Compound  Symmetry  Theory  Volume [Å³ per atom]  measured
SiF4  C2/c  PET-MAD-S 1.6+D3(BJ) (machine-learned potential)  14.1  SiF4 (I-43m): volume = 15.83 Å³/atom (diffraction)